AlIn₂P₂As (space group P3m1) / GLLB-SC / calculated smallest direct gap: 1.713 eV
Al4In7GaN12 (space group P3m1), neutral Ga-on-In antisite (site 1 of 3), 24-atom cell, from the pure elements / r2SCAN / formation energy E_f: -1.08 eV
BN (space group P-6m2), neutral N vacancy defect (site 2 of 2), 36-atom supercell / HSE06@PBE / calculated maximum bandgap in the neighbourhood of the Fermi energy: 3.449 eV / calculated HOMO-LUMO gap: 0.805 eV / M_tot per cell: 0.998 μ_B / highest spin magnetic moment among all atomic sites: 0.043 μ_B; vs lab value: undoped BN (P-6m2): optical gap = 6.04 eV (deep-UV cryogenic micro-photoluminescence of the exciton)
Ag5HgSn2 (space group Pm), Pb substituting for Ag (site 5 of 5), 5% Pb / r2SCAN / electronic DOS in a window of about ±0.4 eV centered on the Fermi energy: 0.293 states/eV per atom